Computed values

Compound & Symmetry & System & Method & Calculated band-gap energy [eV] & observed \\
\hline
Ag2HgSnS2Se2 & Fmm2 & - & HSE06 & 0.61 & - \\
monoclinic copper germanium sulphide & - & +1.6% uniaxial strain along [001], other dimensions held & HISS & 1.92 & unstrained Cu2GeS3 (Cc): band gap 1.65 eV (powder, 295 K, quantum-efficiency edge) \\
CoRhSi4 & I422 & - & AM05 & 0.00 & - \\
HgZnSSe & Cm & - & TASK & 1.28 & - \\
CaCdNH & P63mc & - & GW (G0W0@HSE06) & 2.28 & - \\
TiSiC2 & P-4m2 & +0.8% uniaxial strain along [100] & WC & 0.40 & - \\
Ba2MgS2BrCl & I4mm & - & LDA & 2.33 & - \\
NaCl-type strontium monoxide & - & - & DSH & 6.41 & band gap 5.9 eV (rock-salt) \\
ZnTlAlSeTe3 & P1 & - & LDA & 0.00 & - \\
LaGaF6 & Fm-3m & - & HSE06 & 8.93 & - \\
Al3P2As & Cm & - & GW (G0W0@r2SCAN) & 2.21 & - \\
K2Cd2OSe2 & C2/m & - & MS-PBEl & 1.69 & - \\
AlPd2Ga & Cmcm & on the lattice of MgPd2Ga & HSEsol & 0.00 & - \\
InGa3Sb4 & Pmm2 & - & r2SCANh & 0.67 & Ga0.75In0.25Sb (alloy, F-43m): band gap 0.5 eV (polycrystal, 300 K, electrical and optical) \\
YAgSeS & P3m1 & 1 + 1 superlattice & TASK & 2.92 & - \\
MgPtSi & P4/nmm & - & PBEsol & 0.00 & MgPtSi (phase not stated): band gap 0 eV (a metal, no gap) \\
DyZr2N3 & P-3m1 & - & HSE06 & 0.00 & - \\
L21 MnRh2Ti & - & on the lattice of MnRh2Ga & HSE06 & 0.00 & - \\
LaYTa2O8 & P2 & +2.4% biaxial strain in the (001) plane & MGGAC & 4.67 & - \\
Sr3Fe2PbO9 & P-3m1 & - & mBEEF & 0.00 & - \\
cubic barium silicide & - & +1% uniaxial strain along [001] & HSE06 & 0.35 & unstrained BaSi2 (Pnma): band gap 1.24 eV (diffuse reflectance) \\
LuAu2Si2 & I4/mmm & - & LDA & 0.00 & - \\
Ba4Li3AgSb4 & Imm2 & - & HISS+SOC & 1.01 & - \\
Pb4Hg2Se5Te & P-3m1 & - & r2SCAN & 0.00 & - \\